Calculated properties

rock-salt zirconium nitride (space group Fm-3m) / GGA-PBEsol / Θ<sub>D</sub> (elastic) 681.0 K / elastic stiffness coefficient c<sub>11</sub> 477.6 GPa / elastic stiffness coefficient c<sub>12</sub> 213.5 GPa / elastic stiffness coefficient c<sub>13</sub> 113.2 GPa / elastic stiffness coefficient c<sub>33</sub> 590.9 GPa / elastic stiffness coefficient c<sub>44</sub> 122.5 GPa; vs expt.: Debye temperature = 515 K (calorimetric, heat capacity), C11 = 471 GPa (rock salt), C12 = 88 GPa (rock salt), C44 = 138 GPa (rock salt)
Mo<sub>4</sub>VSi<sub>10</sub> (space group I4/mmm), under 7.5 GPa pressure / DFT-LDA / density of electronic states g(E) within roughly 0.4 eV on either side of the Fermi level 0.199 states/eV per atom
Mn<sub>2</sub>Li<sub>7</sub>RbO<sub>6</sub> (space group C2/m) / PBE+U / volume 12.3 Å3/atom
rock-salt lanthanum arsenide, -3% (001) biaxial strain / GGA-PBEsol (remark: doubtful) / density of electronic states g(E) within roughly 0.2 eV on either side of the Fermi level 0.133 states/eV per atom